First-principles data

Compound, Space group, Functional, Result, experimental value
Sb2TeSe2, "P-3m1, No. 164", HSE06, calculated least direct gap 0.89 eV, -
LiGaSe2, I-42d, HSE06, calculated least direct gap 3.24 eV, "band gap 3.4 eV (powder, optical band gap)"
magnesium thiocyanate (Mg(SCN)2), "Pm, No. 6", HSE06, calculated least direct gap 3.31 eV, -
lithium bismuth oxide (LiBiO2), "Pccm, No. 49", r2SCAN, calculated least direct gap 2.64 eV, -
sodium barium tin sulfide (Na2BaSnS4), "I-42d, No. 122", HSE06, calculated least direct gap 2.88 eV, "band gap 3.27 eV (tetragonal, single crystal)"
Hg2SeO2F2, "P2/c, No. 13", HSE06, calculated least direct gap 4.46 eV, -
BaAlSiH, "P3m1, No. 156", r2SCAN+rVV10, calculated least direct gap 1.39 eV, -
Pb2HgO2Cl2, "C2/m, No. 12", HSE06, calculated least direct gap 3.34 eV, -
Cs2CuCl7, I4/mmm, HSE06, calculated least direct gap 1.77 eV, -
RbAlO2, Fd-3m, HSE06, calculated least direct gap 5.07 eV; density 3.70 g/cm³; energy above competing phases 17 meV/atom, -
copper molybdenum selenide (Cu2MoSe4), "I-42m, No. 121", HSE06, calculated least direct gap 1.78 eV, -
potassium titanium nickel arsenide (K2TiNiAs2), "P-4m2, No. 115", HSE06, calculated least direct gap 0.58 eV, -